| Formula | Space group | Case | Theory | Remark | Result | experiment |
|---|---|---|---|---|---|---|
| ordered MgSn₀.₇₅Ge₀.₂₅Sb₂ | P1 | - | TPSSh | - | computed minimum direct band gap 0.970 eV | - |
| Mn₂CrI₆ | C2/m | +1% biaxial strain in the (001) plane, other dimensions held | BEEF-vdW | - | maximum site-projected spin moment 4.426 Bohr magnetons; strain energy per atom 1.075 meV atom⁻¹; average in-plane stress (σxx + σyy)/2 (tensile > 0) 0.495 GPa | - |
| CrFe2Ni9 | P4/mmm | - | WC | - | net magnetic moment μ 1.0 μB per atom | - |
| AuZr₄ | C2/m | - | OFR2 | - | DOS within ~0.2 eV of EF 1.110 states/eV per atom | - |
| double perovskite WCuSr₂O₆ | - | - | r2SCAN | - | volume per atom 12 Å^3/atom | volume 12.32 Å³/atom (diffraction) |
| Co₂Ti₃Si₃ | Cmcm | +1.2% uniaxial strain along [010] | r2SCAN | - | distance from cobalt to the furthest atom in its first coordination sphere 2.332 Å; avg. transverse strain εT -0.346 % | - |
| Bi₄AuPd₂ | R3̄m | - | LDA | doubtful: it includes the strain energy of another functional's geometry | formation energy -0.2 eV per atom | - |
| Bi₂Sr₃Se₆ | R3̄m | -1.2% uniaxial strain along [1-100] | r2SCAN+D3(BJ) | - | conduction-band effective mass 0.29 m_e | - |
| MnRb₂F₄ | Fmmm | - | PBEsol | - | formation energy -2.5 eV per atom | - |
| Bi₂SnHf₆ | P6̄2m | +3% uniaxial strain along [0001] | r2SCAN | - | avg. transverse strain εT -0.821 % | - |
| CuScTe2 | I-42d | - | vdW-DF3-opt1 | - | volume per atom 30 Å^3/atom | - |
| AlIrLu | P6̄2m | on the lattice of UIrAl | HSE06 | - | computed energy gap 0.0 eV | - |